Computed values

KLiSe (space group Pnma) by GGA-PBEsol -> V/N 23 Å^3/atom [measured: KLiSe (P4/nmm): volume = 24.62 Å³/atom (diffraction)]